Computed values

Q: What does r²SCAN give for cubic spinel zinc indate?
A: The volume is 12.7 Å³/atom.

As measured, undoped YNbO4 (C2/c) has a band gap of 4.1 eV (powder, absorption edge and luminescence excitation).
Task: estimate the HSE06@PBE result for substitutional N on the O site (4-fold site) in M-yttrium orthoniobate (6.25% N doping).
Answer: calculated widest gap near the Fermi level 2.775 eV, calculated gap between filled and empty levels 2.011 eV, net spin moment of the cell 1 μB and largest spin moment on one atom 0.246 μB

In experiments on ZrO2 (P21/c), the volume is 11.70 Å³/atom (diffraction).
Q: What does GGA-PBEsol give for rutile-type zirconium oxide (P4_2/mnm)?
A: The volume is 12.7 Å³/atom.

In experiments on Bi2Te2S (R-3m), the volume is 32.29 Å³/atom (diffraction).
Q: What does MACE-MPA-0+D3(BJ) (machine-learned potential) give for Bi2Te2S (R3m)?
A: The volume is 30.8 Å³/atom.